First-principles data

Crystal & Symmetry & Case & Method & Remark & Result & experiment \\
\hline
InAl5P2As4 & Pmm2 & O substituting for P (next to 4 Al), 1 in 4 & DFT-PBEsol & - & unit-cell edge length a 3.979 Å; lattice constant b 3.990 Å; c 16.46 Å; mean distance between the dopant and its 4 nearest neighbours 2.055 Å; change in average atomic volume -4.565 % & - \\
alpha-LiSiNO(1 0 0) surface & - & film 7.8 angstroms in thickness & rev-vdW-DF2 & - & ionisation energy 6.2 eV & - \\
PdSeS(0 1 0) surface & Pca21 & film 11.4 angstroms in thickness & revPBE & doubtful: the gap is so narrow that the bands may be crossed or inverted & calculated VBM–CBM gap 0.1 eV & bulk PdSeS (PdS2 type): band gap 0.65 eV \\
pyrite-type ZnSe2 & Pa-3 & (110) surface, 6.6 Å film & PET-OMat-S (machine-learned potential) & - & surface energy per unit area 0.3 J/m2 & - \\
GaS & R-3m & freestanding sheet, 3 monolayers & HSE06@PBE & - & calculated Eg^dir 2.728 eV & GaS (3-layer polytype, R-3m): band gap 2.55 eV (film, room-temperature photoluminescence) \\
HfRe2(10-10) surface & P63/mmc & film 9.0 angstroms in thickness & DFT-PBEsol & - & work function φ 4.1 eV & - \\
Mg2GeZnO4 & P2/m & - & RPBE & - & directionally averaged hole effective mass (harmonic mean) 1.296 mₑ & - \\
TlAg2I3 & Cmcm & point defect Se_I (2-fold site), 1 of 12 replaced & DFT-PBEsol & - & energy of substitution 1.6 eV & - \\
YB6 & Pm-3m & point defect C_B, 8.33% C doping & DFT (LDA) & - & N(E) within ~0.4 eV of EF 0.170 states/eV per atom & - \\
ZrRuN2(11-20) surface & R-3m & film 9.9 angstroms in thickness & DFT-PBEsol & - & surface energy per unit area 3.1 J/m2 & - \\
LiH2OBr & Cmcm & point defect I_Br, 1 of 8 replaced & DFT-PBEsol & - & unit-cell edge length a 8.119 Å; lattice constant b 7.931 Å; c 7.835 Å; mean distance between the dopant and its 2 nearest neighbours 2.406 Å; change in average atomic volume 2.669 % & - \\
Hf4CN(0 1 0) surface & Cmmm & film 11.4 angstroms in thickness & DFT (LDA) & doubtful: it includes the strain energy of another functional's geometry & surface energy per unit area 2.6 J/m2 & - \\
PtNiGe2(0 1 0) surface & P21/m & film 7.2 angstroms in thickness & PBE+rVV10L & - & work function φ 4.7 eV & - \\
Bi2Sb2SeSTe4 & - & freestanding sheet & PET-MAD-S 1.6 (machine-learned potential) & - & formation enthalpy -0.3 eV/atom & - \\
omega-WB2 & - & point defect V_B^{0} (site 1 of 3), 48-site supercell & DFT-r2SCAN & - & average outward movement of the atoms coordinating the defect site 0.006 Å; maximum atomic displacement in the host lattice 0.066 Å & - \\
Ru2PtNi(0 1 0) surface & C2/m & film 6.7 angstroms in thickness & DFT-PBE & - & surface energy per unit area 2.4 J/m2 & - \\
Ni2CdO4 & I41/a & - & PBEsol+U & - & calculated VBM–CBM gap 0.4 eV & - \\
t-BaSnF4 & - & point defect Ga_Sn, 1 of 4 replaced & PBE+D3(BJ) & - & net μ_spin per cell 1 Bohr magnetons; largest on-site spin moment 0.137 Bohr magnetons & - \\
InGaAl2S6(0 1 0) surface & Cm & film 5.5 angstroms in thickness & DFT-PBE & - & ionisation energy 5.8 eV & - \\
HfSnO4(0 1 0) surface & Pnc2 & film 9.8 angstroms in thickness & DFT (LDA) & - & ionisation energy 7.9 eV & - \\
RuCoCu2(11-20) surface & P3m1 & film 6.4 angstroms in thickness & DFT-PBEsol & - & N(E) within ~0.2 eV of EF 0.960 states/eV per atom; spin polarization P close to the Fermi level -15.65 %; largest on-site spin moment 1.738 Bohr magnetons & - \\
Na4MgAu & I422 & point defect Cd_Mg, 1 of 4 replaced & DFT-PBEsol & - & unit-cell edge length a 7.807 Å; c 5.421 Å; mean distance between the dopant and its 2 nearest neighbours 2.768 Å; change in average atomic volume -0.633 % & - \\
FeNbO4 & Cmmm & (100) surface, 13.0 Å film & DFT-PBEsol & not the ground state & surface energy per unit area 1.0 J/m2 & - \\
HfTiN2(1 0 0) surface & P4/nmm & film 4.7 angstroms in thickness & rev-vdW-DF2 & - & work function φ 3.8 eV & - \\
Al4P2AsSb(0 1 0) surface & Cm & film 4.1 angstroms in thickness & DFT-PBE & - & calculated VBM–CBM gap 2.0 eV & - \\
CaBe2Ge2(1 0 0) surface & P4/nmm & film 5.9 angstroms in thickness & RPBE+D3 & - & work function φ 4.0 eV & - \\
Ge2TeSe(11-20) surface & R3m & film 10.1 angstroms in thickness & DFT-PBEsol & - & surface energy per unit area 0.4 J/m2 & - \\
LaFeSi(1 0 0) surface & P4/nmm & film 8.1 angstroms in thickness & DFT-r2SCAN & doubtful & surface energy per unit area 1.4 J/m2 & - \\
Ti2CoAl3 & P4mm & - & MACE-MPA-0 (machine-learned potential) & without LO-TO splitting & ω_max(Γ) 373 cm-1 & - \\
ScAlO3 & R3c & - & rigid-ion Morse (force field) & - & atomic volume 10 A^3/atom & ScAlO3 (Pnma): volume 9.30 Å³/atom (283 K, diffraction) \\
SrCd & Pm-3m & Zr substituting for Sr, 12.5% Zr & PBEsol+SOC & - & N(E) within ~0.4 eV of EF 0.742 states/eV per atom & - \\
CoAl2 & P-3m1 & - & BLYP & - & N(E) within ~0.2 eV of EF 0.627 states/eV per atom; mean Fermi velocity ⟨vF⟩ 4.493 10⁵ m/s; spin polarization P close to the Fermi level -10.56 %; largest on-site spin moment 0.568 Bohr magnetons & - \\